cubic Ti2ReRu intermetallic (space group Fm-3m, no. 225), (110)-oriented surface, 8.8 Å slab
functional: PBE
avg. NN distance r_NN: 2.626 angstrom
z_max − z_min of the slab's atomic positions: 6.467 angstrom
shortest interatomic distance: 2.610 angstrom

monoclinic zinc cadmium mercury sulfide (ZnCd4HgS6) (space group Pm, no. 6)
functional: PBEsol
effective mass of electrons: 0.09 m0

β-Bi2Pd, with -1.2% equibiaxial strain applied parallel to (001)
functional: r²SCAN+SOC
mean density of states in a window of roughly ±0.4 eV centred on E_F: 0.411 states/eV per atom

BN (space group Fmm2), sheet, 2 layers
functional: GLLB-SC
theoretical lowest direct bandgap: 7.354 eV
experiment: BN (hexagonal (layered), P63/mmc): smallest direct gap = 6.42 eV (film, 300 K, photocurrent excitation spectroscopy)

monoclinic Ga2AlNP2 (space group Cm, no. 8)
functional: PET-MAD-S 1.6 (machine-learned potential)
Debye temperature Θ_D from the average sound velocity: 516.6 K

hexagonal tungsten mononitride (space group P-6m2, no. 187)
functional: PBE
remark: doubtful: it includes the strain energy of another functional's geometry
E_form: -0.25 eV atom⁻¹
experiment: formation enthalpy = -24.5 kJ/mol, or -0.127 eV/atom (δ, WC-type, 298 K)

trigonal yttrium aluminum indium nitride (YAl3In2N6) (space group P3m1, no. 156)
functional: PBE
theoretical largest spacing between adjacent energy levels near the Fermi level: 1.140 eV
theoretical occupied-unoccupied gap: 1.140 eV

monoclinic copper gallium aluminum oxide (Cu2GaAlO4) (space group P2/m, no. 10), neutral gallium vacancy defect (VGa), supercell of 32 atoms
functional: PBE
average nearest-neighbor outward relaxation at the defect site: 0.172 angstrom
max. displacement of host atoms: 0.208 angstrom

rhombohedral lithium niobium bismuth oxide (Li2NbBiO6) (space group R-3, no. 148), (11-20)-oriented surface, 10.5 Å slab
functional: HSE06@PBE
theoretical lowest direct bandgap: 2.332 eV

B2 RuTi(110) (space group Pm-3m, no. 221), 8.6 Å slab
functional: PBEsol
work function Φ: 4.64 eV

tetragonal Si5Ge2C (space group P-42m, no. 111)
functional: LDA
bulk modulus B_0: 108 GPa

CsCl-type TiFe, neutral iron vacancy defect (VFe), 32-atom simulation cell, Ti-rich chemical potentials
functional: PBE
formation enthalpy: 0.83 eV